Computed values

Ag2InBS4 (I-4) by evGW0@PBEsol -> calculated minimum vertical band gap 2.149 eV
In3Se (R-3m) by PBEsol -> electrical resistivity at 300 K 27.8 μΩ·cm
LiInSnTe3Se (P1) by PET-OMAD-S (machine-learned potential) -> bulk modulus 21 GPa
LaAlBr6 (Fm-3m) by r²SCAN -> effective mass of electrons 0.52 mₑ
SrCaCdAsSb (Cmc21), uniaxially strained by +2% along [100], zero transverse strain by HSE06 (remark: without LO-TO splitting) -> highest-frequency Γ mode without LO–TO splitting 211 cm⁻¹
RuRhPt2Al4 (P4mm) by PBEsol -> density of states within about 0.2 eV of the Fermi energy 0.288 states/eV per atom, Hill-averaged shear modulus GH 77.80 GPa, Hill-averaged Young's modulus 207.7 GPa, C11 266.2 GPa, C12 216.0 GPa, C13 137.8 GPa
A15 elemental tantalum by HSE06 -> density of states within about 0.2 eV of the Fermi energy 0.345 states/eV per atom
cubic trisodium antimonide, -1% axial strain in the [001] direction by vdW-DF-cx -> mean atomic volume 26.8 Å³/atom; vs observed: unstrained Na3Sb (P63/mmc): volume 29.48 Å³/atom (diffraction)
Lu3Ag2Al (P-3m1), on the lattice of Y3Ag2Al by LDA -> density of states within about 0.2 eV of the Fermi energy 0.723 states/eV per atom
L12 TaRh3, -1.2% axial strain in the [001] direction by r2SCAN+rVV10 -> density of states within about 0.2 eV of the Fermi energy 0.478 states/eV per atom, Fermi-surface average of vF 5.634 10⁵ m/s, strain energy Es 2.249 meV/atom, applied uniaxial stress (σ > 0 for tension) -4.061 GPa
CN (Pnnm) by B3LYP -> calculated minimum vertical band gap 6.537 eV
Rb2Ag2ThO4 (C2/m), on the lattice of Rb2Na2ThO4 by r²SCAN -> min. optical phonon freq. at Γ (imag. as negative) 51.15 cm⁻¹, orientationally averaged electronic relative permittivity εr,∞ 4.050, mean long-wavelength refractive index 2.013